First-principles data

rev-vdW-DF2 gives UAl3 in Pm-3m an average volume per atom of 19.4 Å3/atom. When UAl3 (Pm-3m) is measured, the volume is 19.23 Å³/atom (diffraction).
r2SCAN0 predicts that 1T-CrTe2 has a Cr spin magnetic moment ms of 3.39 Bohr magnetons.
r2SCAN-L predicts that Zr5Ge3 in P6_3/mcm has an E_f of -0.80 eV atom⁻¹.
HSE predicts that Rb2ZrF6 in P-3m1 has an average volume per atom of 18.1 Å3/atom. Experimentally, Rb2ZrF6 (P-3m1) has a volume of 17.60 Å³/atom (diffraction).
r2SCAN+rVV10 predicts that KCu3S2 in C2/m has an average volume per atom of 17.4 Å3/atom. Measurements on it find a volume of 18.23 Å³/atom (diffraction).
LAK gives chalcopyrite MnGeAs2 an a of 5.928 Å and a cell parameter along the c axis of 11.333 Å.
vdW-DF2 gives CoFe2O4 in Imma a K0 of 163 GPa. As measured, CoFe2O4 (inverse spinel, Fd-3m) has a bulk modulus of 179.4 GPa (298 K, reciprocal of compressibility).
HSE gives hexagonal perovskite Ba5Nb4O15 an optical dielectric constant of 4.36.